DFT results

Compound; Space group; System; lab value; Theory; Result
alpha-germanium telluride; -; -; shear modulus = 23.4 GPa (ultrasonic pulse-echo time of flight), Young's modulus = 58.5 GPa (rhombohedral, ceramic, 300 K, derived from ultrasonic sound velocities); PBEsol; "arithmetic mean of the Voigt and Reuss shear moduli 34.16 GPa; aggregate Young's modulus Y (VRH) 81.83 GPa; second-order elastic constant C11 108.9 GPa; second-order elastic constant C12 18.16 GPa; second-order elastic constant C13 26.61 GPa; second-order elastic constant C33 58.43 GPa"
rocksalt niobium carbide; -; +0.75% axial strain in the [111] direction; -; PBEsol; "D(E) averaged from about 0.2 eV below to about 0.2 eV above EF 0.361 states/eV per atom; Fermi velocity averaged over the Fermi surface 8.134 10⁵ m/s; elastic strain energy 0.792 meV atom⁻¹; uniaxial tensile stress (negative in compression) 3.222 GPa"
La2O3; Pbcn; -; La2O3 (Ia-3): volume = 18.62 Å³/atom (diffraction); r2SCAN+D3(BJ)+SOC; volume per atom 17.1 Å3/atom
yttrium scandium aluminum nitride (YSc4AlN6); P-3m1, #164; -; -; PET-OMAD-S (machine-learned potential); ΔEf -1.87 eV/atom